[EAM (force field)] Pt5Al [#123] (remark: without LO-TO splitting): top optical phonon = 280 cm⁻¹
[WC] Sr2CaIn3Bi6 [#12], under +4.5% shear between [001] and [010]: density of states within about 0.4 eV of the Fermi level = 0.469 states/eV per atom
[r2SCAN meta-GGA] ordered Sc0.75In0.25N [#12]: volume = 11.7 Å³ per atom
[r2SCAN meta-GGA] LiAgO2 [#15]: hole mass (harmonic mean over directions) = 1.709 m_e
[mBEEF] Li2BeS2 [#72] (remark: doubtful): hole mass (harmonic mean over directions) = 0.884 m_e
[HSE06 hybrid DFT] Ga2AlPN2 [#44] (remark: doubtful: it includes the strain energy of another functional's geometry): energy of formation = -0.50 eV per atom
[PET-OMat-S (machine-learned potential)] MgHgZn2Te4 [#156]: elastic constant C44 = 13.88 GPa, Poisson's ratio (Hill average) = 0.313, longitudinal speed of sound in a polycrystal = 3.251 km/s, transverse speed of sound in a polycrystal = 1.698 km/s, elastic Debye temperature = 177.1 K
[MACE-MPA-0 (machine-learned potential)] K2AgIrCl6 [#164], +1% strain along [1-100], no Poisson relaxation: energy relative to the unstrained cell = 0.199 meV/atom, uniaxial stress, positive in tension = 0.214 GPa
[rVV10] Ga7AlS8 [P3m1], -0.5% uniaxial strain along [11-20] (remark: without LO-TO splitting): top optical phonon = 437 cm⁻¹
[DFT-LDA] LaSc2S3 [P-3m1]: energy of formation = -2.19 eV per atom
[r2SCAN meta-GGA] Ag3PdAuSn [#1]: mean distance from Pd to its 12 nearest neighbours = 2.918 Å
[r2SCAN+rVV10] KYIn2Cl6 [#146] (remark: doubtful: it relaxed to a cell whose proportions differ from the given one's by over 8%): mean electron mass = 1.22 electron masses
[rVV10] ordered AgBr1.5Cl0.5 [#6]: density of states within about 0.2 eV of the Fermi level = 0.692 states/eV per atom, shear modulus (Hill average) = 8.03 GPa, Young's modulus (Hill average) = 21.75 GPa, Poisson's ratio (Hill average) = 0.354
[DFT (PBEsol)] TiTaNb2 [#225], in the unit cell of TiTaMo2 (remark: without LO-TO splitting): top optical phonon = 246 cm⁻¹
[DFT-LDA] NaCdP [#194]: lowest optical phonon at the zone centre (negative if imaginary) = -68.08 cm⁻¹
[mTASK] BSeF [R3m] (remark: doubtful): hole mass (harmonic mean over directions) = 0.310 m_e
[PET-OMat-S (machine-learned potential)] Mn3ReGa4Si4 [#107]: shear modulus (Hill average) = 108.7 GPa, Young's modulus (Hill average) = 268.6 GPa, highest zone-centre vibration of the computed cell = 445.1 cm⁻¹, energy of mixing from ReGaSi and MnGaSi in the P4/nmm structure = 16.94 meV/atom, Poisson's ratio (Hill average) = 0.236, longitudinal speed of sound in a polycrystal = 6.284 km/s
[rVV10] Fe2Ta2TeSe5 [Pm] (remark: not the ground state): energy of formation = -0.46 eV per atom
[TM] chalcostibite copper antimony disulphide, (001) biaxial strain, ε = -1%: computed smallest direct gap = 0.892 eV [observed: unstrained CuSbS2 (Pnma): smallest direct gap 1.45 eV (powder, diffuse reflectance)]
[PET-OMat-S (machine-learned potential)] Ga2Se2Te [#109], (100) biaxial strain, ε = +4.5%: energy relative to the unstrained cell = 15.62 meV/atom, mean in-plane stress, positive in tension = 1.802 GPa
[PET-OMat-S (machine-learned potential)] PdNi2AgSn2 [#65]: volume = 18.3 Å³ per atom
[DFT (PBEsol)] NiSn2Pb2 [#71]: density of states within about 0.4 eV of the Fermi level = 0.522 states/eV per atom, highest zone-centre vibration of the computed cell = 196.7 cm⁻¹
[PET-OMAD-S (machine-learned potential)] SrPtCu4 [#187]: bulk modulus = 106 GPa
[optB86b-vdW] CoSF [P3m1], on the lattice of IrSF: computed smallest direct gap = 1.007 eV